HSE06+D3(BJ) gives ScAs3Se4Te2 in Cm, #8 a theoretical VBM–CBM gap of 0.94 eV.
PBEsol+DMFT predicts that MgMnC2O6 in R-3 has a largest paramagnetic-state d-shell local moment at long times of 4.873 Bohr magnetons and a maximum short-time (τ = 0) d-shell moment of 4.886 Bohr magnetons.
GFN1-xTB (tight binding) predicts that BAl4As5 in I-4, #82 has a frequency of the lowest Γ-point optical mode (negative values denote imaginary frequencies) of 79.01 cm-1.
r²SCAN gives BaAg2HfSeS3 in P1, #1 a B_0 of 36 GPa.
GGA-PBEsol predicts that Zn5NiO6 in C2/m has an average volume per atom of 9.6 Å³/atom.
GGA-PBEsol gives strontium palladium germanide (Sr2Pd3Ge) in R-3m, #166 a frequency of the lowest Γ-point optical mode (negative values denote imaginary frequencies) of 86.43 cm-1, an e-ph resistivity at 300 K (I ∥ ab) of 30.32 μΩ-cm, a phonon contribution to the c-axis resistivity at 300 K of 14.84 μΩ-cm, an electron-phonon coupling constant λ of 0.354 and an electron mean free path (EMFP) at 300 K of 7.993 nm.
GGA-PBEsol gives scandium bismuth oxide (Sc2BiO2) in I4/mmm, #139 an average DOS within approximately ±0.2 eV of the Fermi level of 0.114 states/eV per atom, an isotropic shear modulus μ (Hill approximation) of 37.80 GPa, a VRH-averaged elastic modulus E of 98.69 GPa, an elastic modulus C11 of 166.8 GPa, an elastic modulus C12 of 89.30 GPa and an elastic modulus C13 of 34.91 GPa.
MACE-MPA-0 (machine-learned potential) predicts that intermetallic Pt3Al in Pm-3m, #221 (remark: without LO-TO splitting) has a top zone-centre optical mode of 194 cm-1.
BEEF-vdW gives intermetallic CaPtBi2 in P-6m2, #187 an average DOS within approximately ±0.4 eV of the Fermi level of 0.605 states/eV per atom.
r2SCAN+D3(BJ)-ATM gives potassium mercury bromide (K2HgBr4) in C2/m, #12 (remark: doubtful: it includes the strain energy of another functional's geometry) a ΔE_f of -1.52 eV per atom. Measurements on K2HgBr4 (phase not stated) find a formation enthalpy of -963.6 kJ/mol, or -1.427 eV/atom.
r²SCAN gives GaAl2AsBi2 in P3m1 a density ρ of 5.897 g/cc, an average nearest-neighbor distance ⟨d_NN⟩ of 2.615 Å, a unit-cell edge length a of 4.325 Å, a lattice parameter c of 21.44 Å and an average Bi-site bond length (4 nearest neighbors) of 2.709 Å.
GGA-PBEsol predicts that cesium rhodium selenide (CsRhSe2) in R3m, #160 has a frequency of the lowest Γ-point optical mode (negative values denote imaginary frequencies) of 64.37 cm-1, an average lattice thermal conductivity at 300 K of 4.533 W/(m K), a lattice thermal conductivity perpendicular to the c axis at 300 K of 5.687 W/(m K), a κ_L,c(300 K) of 2.227 W/(m K) and a κ_l,avg (300 K, no isotope scattering) of 4.585 W/(m K).
optB88-vdW predicts that anti-CdCl2-type Y2C has an average DOS within approximately ±0.2 eV of the Fermi level of 0.915 states/eV per atom and a mean Fermi velocity ⟨v_F⟩ of 2.178 10⁵ m/s.
optB88-vdW gives Ag2TeI4 in I4/m, #87 a ΔE_f of -0.44 eV per atom.
r²SCAN gives rubidium lanthanum sulfide (RbLaS2) in R3m, #160 an average volume per atom of 31.1 Å³/atom. Measurements on RbLaS2 (R-3m) find a volume of 30.54 Å³/atom (293 K, diffraction).
LDA+U predicts that ZnCd3S2Te2 in Fmm2, #42 has an electron effective mass m* of 0.08 mₑ.
r²SCAN predicts that Y4PSb3 in Cmmm, #65 has a Debye temperature Θ_D from the average sound velocity of 305.3 K.
GGA-PBEsol predicts that HgMg3Te3Se in Pm has a v_L (polycrystal) of 3.417 km/s, a transverse elastic wave velocity in the polycrystal of 1.627 km/s and a Debye temperature Θ_D from the average sound velocity of 171.8 K.
GGA-PBEsol predicts that intermetallic SrMgZn2 in R-3m, #166 (on the lattice of SrMgCu2) has a room-temperature resistivity of 18.1 μΩ-cm.
r²SCAN gives zinc indium germanide (ZnInGe3) in Cm, #8 an average volume per atom of 20.8 Å³/atom.
PBEsol+DMFT gives intermetallic Mo3Zn in Pm-3n, #223 a largest paramagnetic-state d-shell local moment at long times of 0.099 Bohr magnetons, a maximum short-time (τ = 0) d-shell moment of 1.764 Bohr magnetons and a quasiparticle mass renormalisation of 1.117.
GGA-PBEsol predicts that intermetallic Ti7Al in P4/mmm, #123 has an e-ph resistivity at 300 K (I ∥ ab) of 77.88 μΩ-cm, a phonon contribution to the c-axis resistivity at 300 K of 146.4 μΩ-cm, an electron-phonon coupling constant λ of 0.673 and an electron mean free path (EMFP) at 300 K of 1.613 nm.
HSE gives Hf2TiGeO8 in Cmmm, #65 (on the lattice of Hf2SnGeO8) a theoretical VBM–CBM gap of 3.22 eV.
GGA-PBEsol predicts that beryllium copper chloride (BeCu2Cl4) in I-42m, #121 (at 16 GPa) (remark: without LO-TO splitting) has a top zone-centre optical mode of 636 cm-1.
Stillinger-Weber (force field) gives CdZn3S3Te in P3m1, #156 (+0.75% uniaxial strain along [1-100]) a frequency of the lowest Γ-point optical mode (negative values denote imaginary frequencies) of 57.05 cm-1.
HSE gives SrAg2Se2 in P-3m1 (on the lattice of SrAg2S2) a theoretical lowest direct bandgap of 1.621 eV.
r²SCAN predicts that GaAl2P2As in I-4m2, #119 has a unit-cell edge length a of 3.914 Å, a lattice parameter c of 16.59 Å, a density ρ of 3.405 g/cc and an average nearest-neighbor distance ⟨d_NN⟩ of 2.386 Å.
r²SCAN gives intermetallic Zr4Pd4LiAg3 in Imm2, #44 a ΔE_f of -0.44 eV per atom.
GGA-PBEsol gives La2SSeH2 in P-3m1, #164 an ε(0) of 14.7.
HSE predicts that scandium hafnium oxide (Sc2HfO) in P63/mmc, #194 has a frequency of the lowest Γ-point optical mode (negative values denote imaginary frequencies) of 45.37 cm-1.
SevenNet-0+D3(BJ) (machine-learned potential) predicts that cesium rubidium silver telluride (CsRbAg2Te2) in P-3m1, #164 has an elastic modulus C44 of 8.99 GPa, a Hill-averaged Poisson ratio of 0.281, a v_L (polycrystal) of 2.544 km/s, a transverse elastic wave velocity in the polycrystal of 1.403 km/s and a Debye temperature Θ_D from the average sound velocity of 142.6 K.
DSH predicts that strontium tungsten oxide (Sr2WO5) in C2/c, #15 (+2.4% biaxial strain in the (001) plane, other dimensions held) has a theoretical VBM–CBM gap of 4.97 eV. As measured, unstrained Sr2WO5 (Pna21) has a band gap of 4.0 eV (powder, UV-vis diffuse reflectance).